Calculated properties

B-divanadium pentoxide; r2SCAN meta-GGA; volume: 10 Å³/atom [observed: V2O5 (Pmmn): volume = 12.91 Å³/atom (diffraction)]
L12 scandium trialuminide, ε_biax = +1.5% in the (001) plane; GGA-PBE; volume: 18 Å³/atom